- In2Ga2As3Sb (space group P3m1, #156), +1.6% uniaxial strain along [1-100]: r2SCAN+D3(BJ)+SOC volume per atom 27 Å^3/atom
- RbIO3 (space group Pmn2_1, #31): PBEsol volume per atom 18 Å^3/atom [lab value: RbIO3 (Pm-3m): volume 18.47 Å³/atom (diffraction)]
- CaAgAs (space group P6_3mc, #186): SCAN+rVV10 volume per atom 22 Å^3/atom [lab value: CaAgAs (P-62m): volume 21.32 Å³/atom (diffraction)]
- AgNi3AuSn (space group R3m, #160): r2SCAN+rVV10 volume per atom 15 Å^3/atom
- wurtzite BeSe (space group P6_3mc, #186): WC volume per atom 17 Å^3/atom
- HgZn2S2Se (space group Imm2): PBEsol volume per atom 22 Å^3/atom
- CaIn3 (space group Fm-3m, #225): PBEsol volume per atom 26 Å^3/atom
- Ti3SeS (space group Cmcm, #63): HSE06 volume per atom 19 Å^3/atom
- LiCdInSe3 (space group P1, #1): PBEsol+D3(BJ) volume per atom 26 Å^3/atom
- defect chalcopyrite MnGa2Se4: PET-OMat-S (machine-learned potential) volume per atom 26 Å^3/atom [lab value: volume 24.76 Å³/atom (diffraction)]
- Pb5Si2C (space group Cmm2, #35): rSCAN volume per atom 27 Å^3/atom
- GaAsS4 (space group I-4, #82), at 1.5 GPa: MACE-MPA-0 (machine-learned potential) volume per atom 24 Å^3/atom